{"compound": "LiH", "space_group": "R-3m", "system": "magnesium on the lithium site, -2.4% biaxial strain in the (111) plane, 1/27 doping", "method": "PBE", "calculated widest DOS gap near the Fermi level EF [eV]": 3.004, "calculated gap between the highest occupied and lowest unoccupied levels [eV]": 0.000}
{"compound": "GeSi5N8", "space_group": "I-4", "method": "RPBE", "calculated widest DOS gap near the Fermi level EF [eV]": 3.625, "calculated gap between the highest occupied and lowest unoccupied levels [eV]": 3.625}
{"compound": "BaSb2O6", "space_group": "P-31m", "system": "yttrium on the barium site, substituted fraction x = 1/6", "method": "PBE", "calculated widest DOS gap near the Fermi level EF [eV]": 2.667, "calculated gap between the highest occupied and lowest unoccupied levels [eV]": 0.000}
{"compound": "Sn3SSe5", "system": "free-standing 2D crystal", "method": "HSE06", "calculated widest DOS gap near the Fermi level EF [eV]": 1.632, "calculated gap between the highest occupied and lowest unoccupied levels [eV]": 1.632}
{"compound": "MoWS2Se2", "space_group": "P3m1", "method": "r2SCAN", "calculated widest DOS gap near the Fermi level EF [eV]": 0.446, "calculated gap between the highest occupied and lowest unoccupied levels [eV]": 0.446, "experiment": "MoWS2Se2 (alloy, P63/mmc): optical gap 1.74 eV (nanostructure, UV-Vis absorbance)"}
{"compound": "Ti5SiN8", "space_group": "I-4", "system": "gallium on the titanium site (site 1 of 2), substituted fraction x = 1/10", "method": "PBE", "remark": "doubtful: the moment doesn't fit the electron count, so bands are partly filled on this k-mesh", "calculated widest DOS gap near the Fermi level EF [eV]": 1.343, "calculated gap between the highest occupied and lowest unoccupied levels [eV]": 0.000}
{"compound": "TiSrGeO5", "space_group": "P2_1/c", "method": "HSE06+D3(BJ)-ATM", "calculated widest DOS gap near the Fermi level EF [eV]": 4.588, "calculated gap between the highest occupied and lowest unoccupied levels [eV]": 4.588}
{"compound": "β-AlGaO3", "method": "PBE+D3", "calculated widest DOS gap near the Fermi level EF [eV]": 3.429, "calculated gap between the highest occupied and lowest unoccupied levels [eV]": 3.429, "experiment": "AlGaO3 (alloy, R-3c): band gap 6.45 eV (film, XPS energy-loss onset)"}
{"compound": "cristobalite-type BPO4", "space_group": "I-4", "method": "HSE06@PBE", "calculated widest DOS gap near the Fermi level EF [eV]": 9.573, "calculated gap between the highest occupied and lowest unoccupied levels [eV]": 9.573}
{"compound": "ZnMgO2", "space_group": "C2/m", "system": "neutral oxygen vacancy (next to 3 Mg and 3 Zn), 32-site supercell", "method": "HSE06@PBE", "calculated widest DOS gap near the Fermi level EF [eV]": 3.046, "calculated gap between the highest occupied and lowest unoccupied levels [eV]": 3.046, "experiment": "Mg0.5Zn0.5O (alloy): band gap 4.5 eV (film)"}
{"compound": "GeSi2", "space_group": "Cm", "system": "phosphorus on the silicon site (site 5 of 8), 6.25% P doping", "method": "r2SCAN", "calculated widest DOS gap near the Fermi level EF [eV]": 0.251, "calculated gap between the highest occupied and lowest unoccupied levels [eV]": 0.000}
{"compound": "Al2Os", "space_group": "I4/mmm", "system": "with -1.6% equibiaxial strain applied parallel to (001)", "method": "HSEsol", "calculated widest DOS gap near the Fermi level EF [eV]": 0.993, "calculated gap between the highest occupied and lowest unoccupied levels [eV]": 0.993}
{"compound": "AlGa3O6", "space_group": "Cm", "method": "PBE0@PBE", "calculated widest DOS gap near the Fermi level EF [eV]": 4.911, "calculated gap between the highest occupied and lowest unoccupied levels [eV]": 4.911, "experiment": "Al0.5Ga1.5O3 (alloy, monoclinic beta, C2/m): band gap 5.15 eV (film, XPS energy loss onset)"}
{"compound": "BiSbSeTe2", "system": "magnesium on the bismuth site in a sheet, substituted fraction x = 1/4", "method": "PBE+D3", "calculated widest DOS gap near the Fermi level EF [eV]": 0.741, "calculated gap between the highest occupied and lowest unoccupied levels [eV]": 0.000}
{"compound": "rhombohedral TiBaO3", "system": "nitrogen on the oxygen site, substituted fraction x = 1/21", "method": "PBEsol", "remark": "doubtful", "calculated widest DOS gap near the Fermi level EF [eV]": 1.172, "experiment": "undoped TiBaO3 (tetragonal, P4mm): band gap 3.2 eV"}
{"compound": "MoWS4", "space_group": "R3m", "method": "HSE06", "calculated widest DOS gap near the Fermi level EF [eV]": 1.341, "calculated gap between the highest occupied and lowest unoccupied levels [eV]": 1.341, "experiment": "Mo0.5W0.5S2 (R3m): band gap 2.2 eV (nanostructure, 1 layer, 295 K, scanning tunnelling spectroscopy)"}